When Li3NbS3Te [R3m, no. 160] is calculated with LDA+SOC, the calculated band-gap energy is 2.00 eV.
When HgAl2Se4 [P-42m] is calculated with r2SCAN, the min. optical phonon freq. at Γ (imag. as negative) is 46.65 cm^-1.
We ran SevenNet-l3i5 (machine-learned potential) on NbMoSi4 [C2/m] and found that its bulk modulus is 211 GPa.
When TiV3CN3 [Pm-3m, no. 221] is calculated with SevenNet-l3i5 (machine-learned potential), the bulk modulus is 286 GPa.
We ran HSE06 on BaCu2GeS3Se [P1, no. 1] (+2% biaxial strain parallel to (100)) and found that its calculated direct gap Eg,dir is 2.038 eV.
When molybdic oxide (MoO3) [P63, no. 173] (-1.2% biaxial strain parallel to (10-10)) is calculated with HSE06, the calculated direct gap Eg,dir is 3.808 eV. As measured, MoO3 (orthorhombic alpha-MoO3, Pnma) has a smallest direct gap of 3.2 eV (nanostructure, diffuse reflectance spectroscopy).
When In3Ga2AlAs6 [Pmm2, no. 25] (in the In3Ga2AlSb6 lattice) is calculated with HSE06, the calculated band-gap energy is 0.00 eV.
We ran r2SCAN on VCuAl [I4mm] and found that its DOS within ~0.2 eV of EF is 0.525 states/eV per atom, its mean carrier speed at the Fermi energy is 3.473 10⁵ m/s, its orientationally averaged unscreened plasma frequency is 3.725 eV, its bare in-plane plasma frequency ωp,ab is 4.114 eV, its c-axis unscreened plasma energy is 2.791 eV and its directionally averaged resistivity–mean free path product is 13.50 10⁻¹⁶ Ω m².